{"formula": "Hf₂CS MAX phase", "sg": "P6₃/mmc", "xc": "r²SCAN", "V/N [A^3/atom]": 15}
{"formula": "Al₂Ga₃N₅", "sg": "I4̄m2", "case": "at 4 GPa", "xc": "GGA-PBEsol", "V/N [A^3/atom]": 11}
{"formula": "BaCaOsO6", "sg": "P3", "xc": "GGA-PBEsol", "V/N [A^3/atom]": 13}
{"formula": "Rh2O3(II)-type In₂O₃", "xc": "CHGNet 0.3.0 (machine-learned potential)", "V/N [A^3/atom]": 13, "experimental value": "In2O3 (R-3c): volume 12.61 Å³/atom (diffraction)"}
{"formula": "SnPtSeS₂", "sg": "C2/m", "case": "-2.25% biaxial strain in the (010) plane", "xc": "optB88-vdW", "V/N [A^3/atom]": 25}
{"formula": "SnGeSTe", "sg": "R3m", "case": "+1.6% biaxial strain in the (0001) plane", "xc": "GGA-PBEsol", "V/N [A^3/atom]": 25}
{"formula": "beta-NaN₃", "case": "started as R3m", "xc": "r²SCAN", "V/N [A^3/atom]": 14}
{"formula": "KMg2BO3Br2", "sg": "R32", "xc": "MS1", "V/N [A^3/atom]": 24}
{"formula": "Ag2HgSiSeTe3", "sg": "Cm", "xc": "HSE06", "V/N [A^3/atom]": 30}
{"formula": "Zn₆Cd₂S₅Se₃", "sg": "P3m1", "xc": "r²SCAN", "V/N [A^3/atom]": 22}
{"formula": "WCa₃O₆", "sg": "C2/m", "case": "-1.5% uniaxial strain along [100]", "xc": "PET-MAD-S 1.6+D3(BJ) (machine-learned potential)", "V/N [A^3/atom]": 13, "experimental value": "unstrained WCa3O6 (P21/c): volume 12.91 Å³/atom (diffraction)"}
{"formula": "Sr3Sb2O8", "sg": "R-3m", "xc": "PET-OMAD-S (machine-learned potential)", "V/N [A^3/atom]": 16}